compound	symmetry	case	theory	remark	result	measured
Cs2AuCuTe2	C2/m, no. 12	-	SOGGA	-	electron band mass 0.33 m0	-
CoSiGe	P4/mbm, no. 127	m/n superlattice, m = 1, n = 1	DFT-LDA	-	electronic density of states near the Fermi level (within about 0.4 eV) 0.404 states/eV per atom	-
NbMoCN	P-6m2, no. 187	m/n superlattice, m = 4, n = 4	r2SCAN meta-GGA	-	calculated density 8.288 g/cc; average nearest-neighbor distance ⟨d_NN⟩ 2.208 Å; a-axis lattice constant 2.949 Å; unit-cell edge length c 22.86 Å; mean N–neighbor distance (6 nearest neighbors) 2.220 Å; mean C–neighbor distance (6 nearest neighbors) 2.226 Å	-
PtPdCo3	Imm2	-	HSE06 hybrid DFT	-	electronic density of states near the Fermi level (within about 0.4 eV) 0.357 states/eV per atom; spin polarization near E_F -31.76 %; largest single-site spin moment (m_max) 2.237 μ_B	-
ScSeF	P4/nmm	-	DFT (PBEsol)	-	directional harmonic mean hole mass ⟨1/m_h*⟩⁻¹ 0.432 m0	-
Hf3Pt2Ni	P2_1/m, no. 11	-	HSE06 hybrid DFT	-	atomic volume 17.9 Å³/atom	-
ordered Zr0.5Ti0.5SiO4	I-4m2, no. 119	m/n superlattice, m = 1, n = 1	DFT (PBEsol)	doubtful	electron band mass 3.40 m0	-
Ta4ReWMnCr	Pm	2 + 2 superlattice	PET-OMat-S (machine-learned potential)	-	B_0 240 GPa	-
MnCuCo4Sn2	P4/mmm, no. 123	m/n superlattice, m = 2, n = 2	DFT (PBEsol)	-	enthalpy of formation 0.04 eV/atom	-
Os4Ga	I4/m, no. 87	-	WC	-	electronic density of states near the Fermi level (within about 0.4 eV) 0.969 states/eV per atom	-
Hf2WAl2Ga	C2/m, no. 12	-	r2SCAN meta-GGA	-	a-axis lattice constant 9.043 Å; length of lattice vector b 5.252 Å; unit-cell edge length c 5.297 Å; calculated density 10.66 g/cc; average nearest-neighbor distance ⟨d_NN⟩ 2.768 Å; lattice angle β of the conventional cell 124.7 degrees	-
MoCoIr2	P4/mmm	-	DFT (PBEsol)	-	single-crystal elastic constant C33 535.1 GPa; single-crystal elastic constant C44 211.5 GPa; frequency of the highest optical mode at Γ in the computed cell 205.5 cm^-1; Poisson's ratio ν_H in the Hill approximation 0.262; aggregate compressional wave velocity V_P 5.949 km/s; shear sound speed (polycrystalline) 3.381 km/s	-
TaCo2	Fd-3m, no. 227	-	PET-OMat-S (machine-learned potential)	-	enthalpy of formation -0.23 eV/atom	-
NiPdSi	P4/nmm, no. 129	-	N12-SX	-	electronic density of states near the Fermi level (within about 0.4 eV) 0.110 states/eV per atom	-
ordered CoTe0.5Se0.5S	Pm, no. 6	m/n superlattice, m = 1, n = 1	DFT (PBEsol)	-	atomic volume 16.1 Å³/atom	-
CdHgSn2Se2	Pccm	1 + 1 superlattice	LDA (VWN)	doubtful	electronic density of states near the Fermi level (within about 0.4 eV) 0.188 states/eV per atom	-
Ni2In3	P-3m1, no. 164	-	DFT (PBEsol)	-	electronic density of states near the Fermi level (within about 0.4 eV) 0.342 states/eV per atom	-
CaCo2SiGe	I4mm	-	SevenNet-l3i5 (machine-learned potential)	-	single-crystal elastic constant C44 51.53 GPa; Poisson's ratio ν_H in the Hill approximation 0.298; aggregate compressional wave velocity V_P 5.447 km/s; shear sound speed (polycrystalline) 2.922 km/s; Debye temperature (elastic) 388.5 K	-
Au3CuIn	P3m1	-	DFT (PBEsol)	-	theoretical VBM–CBM gap 0.00 eV	-
LaGdTa2O8	P-1, no. 2	m/n superlattice, m = 2, n = 2	DFT (PBEsol)	-	directional harmonic mean hole mass ⟨1/m_h*⟩⁻¹ 2.060 m0; largest single-site spin moment (m_max) 6.785 μ_B	-
Sr2CuO3	Immm, no. 71	-	DFT (PBEsol)	-	theoretical VBM–CBM gap 0.00 eV	band gap 1.5 eV (single-chain cuprate)
PtAuAg2	R-3m, no. 166	m/n superlattice, m = 1, n = 1	r2SCAN meta-GGA	-	enthalpy of formation -0.07 eV/atom	-
MgSnO3	Cmcm, no. 63	-	SevenNet-0+D3(BJ) (machine-learned potential)	-	enthalpy of formation -2.11 eV/atom	-
MgMnW2O8	P2, no. 3	m/n superlattice, m = 1, n = 1	PBEsol+U	not the ground state	magnetic moment 0.42 μ_B/atom	-
ordered Rb0.5K0.5CuC2	P-4m2, no. 115	m/n superlattice, m = 1, n = 1	HSE06 hybrid DFT	doubtful	directional harmonic mean hole mass ⟨1/m_h*⟩⁻¹ 1.250 m0	-
RbK2Cu3P2	R-3m, no. 166	-	PET-OMat-S+D3(BJ) (machine-learned potential)	-	enthalpy of formation -0.30 eV/atom	-
CoNi3Se4	P-43m, no. 215	-	WC	-	theoretical VBM–CBM gap 0.00 eV	-
Zr2TaAu	P4/mmm, no. 123	-	rev-vdW-DF2	-	theoretical VBM–CBM gap 0.00 eV	-
Ca4AgAuN2	Amm2, no. 38	m/n superlattice, m = 1, n = 1	HSE06 hybrid DFT	doubtful: the gap is so narrow that the bands may be crossed or inverted	theoretical VBM–CBM gap 0.06 eV	-
ZrGa2-type TiAl2	-	-	rev-vdW-DF2	-	electronic density of states near the Fermi level (within about 0.4 eV) 0.474 states/eV per atom	-
MnCdSe2	P-6m2, no. 187	m/n superlattice, m = 2, n = 2	TASK	not the ground state	largest single-site spin moment (m_max) 4.538 μ_B	-
Sr2MnZnO2S2	P3m1	-	WC	-	theoretical VBM–CBM gap 0.79 eV	-